1. ordered Al0.8Ga0.2 (I4/m): mBEEF cell volume per atom 16.3 Å³/atom
2. Nb6VAl (Cmmm): r2SCAN+SOC cell volume per atom 17.2 Å³/atom
3. Cs3SO4Br (P-43m): SevenNet-0 (machine-learned potential) cell volume per atom 29.1 Å³/atom
4. AuAlSnS4 (I-4): SCAN+rVV10 cell volume per atom 22.8 Å³/atom
5. CuZnAl4 (I4_1/amd): DFT (LDA) cell volume per atom 16.0 Å³/atom
6. Zn2CdO3 (Immm): DFT-r2SCAN cell volume per atom 10.9 Å³/atom
7. ScRh2Si2 (I4/mmm): vdW-DF2 cell volume per atom 16.6 Å³/atom
8. ZrIrCoAl (F-43m), +1.2% biaxial strain in the (001) plane: DFT-r2SCAN cell volume per atom 15.3 Å³/atom
9. PbGe8Si3 (P3m1): DFT-PBEsol cell volume per atom 23.3 Å³/atom
10. Sr2CaSbBrCl2 (P4/mmm): DFT-PBEsol cell volume per atom 33.5 Å³/atom
11. rubidium phosphide (P6/mmm): DFT-r2SCAN cell volume per atom 55.2 Å³/atom
12. LaYCu2In6 (Amm2): HISS+SOC cell volume per atom 23.2 Å³/atom
13. Ti6Al3C2N (Cm), (010) in-plane biaxial strain of +2.4%: MACE-MPA-0 (machine-learned potential) cell volume per atom 14.1 Å³/atom
14. Y2ScAg (P4mm): HSEsol cell volume per atom 26.3 Å³/atom
15. HfPtSi (F-43m), uniaxially strained by -2% along [001]: DFT-PBEsol cell volume per atom 18.3 Å³/atom; vs lab value: unstrained HfPtSi (Pnma): volume 15.91 Å³/atom (diffraction)
16. Pb5SeTe4 (C2/m), +2% biaxial strain in the (010) plane: PET-OMat-S (machine-learned potential) cell volume per atom 35.1 Å³/atom
17. aluminium telluride (I4_1md): DFT (LDA) cell volume per atom 33.5 Å³/atom
18. ScPtPdIn (F-43m): DFT-PBEsol cell volume per atom 17.1 Å³/atom
19. SnTi3S8 (C2/m): rVV10 cell volume per atom 20.7 Å³/atom
20. β-strontium cyanamide (R-3m), 2 GPa: PET-OMat-S (machine-learned potential) cell volume per atom 17.0 Å³/atom; vs lab value: SrCN2 (R-3m) at ambient pressure: volume 17.12 Å³/atom (293 K, diffraction)
21. ScGa6AlN8 (P-42m): PET-OMAD-S (machine-learned potential) cell volume per atom 11.6 Å³/atom
22. beta-CdAg2I4 (I-42m): PET-MAD-S 1.6 (machine-learned potential) cell volume per atom 38.2 Å³/atom
23. AlGa3SbAs3 (Pm): DFT-r2SCAN cell volume per atom 24.2 Å³/atom
24. ordered Si0.5Ge0.25Sn0.25 (Cm), uniaxially strained by -0.5% along [010]: DFT-PBEsol cell volume per atom 24.7 Å³/atom
25. Mg2Pd3In (R-3m): DFT-r2SCAN cell volume per atom 18.1 Å³/atom
26. ordered Si2.5Ge0.5C2 (Cm): PET-OMAD-S (machine-learned potential) cell volume per atom 11.9 Å³/atom
27. Al3GaP2As2 (Amm2): HISS cell volume per atom 21.4 Å³/atom
28. Hf2N2Se (P6_3/mmc), (0001) in-plane biaxial strain of +0.75%: DFT-r2SCAN cell volume per atom 15.1 Å³/atom
29. ZrSn5N8 (R-3m): AM05 cell volume per atom 13.3 Å³/atom
30. Ta6O (C2/m), (001) in-plane biaxial strain of -2.4%: SevenNet-0 (machine-learned potential) cell volume per atom 16.5 Å³/atom
31. YbPdLi4 (F-43m): MACE-MPA-0 (machine-learned potential) cell volume per atom 18.4 Å³/atom
32. Pd3Ag (Pm-3m): MACE-MPA-0 (machine-learned potential) cell volume per atom 16.0 Å³/atom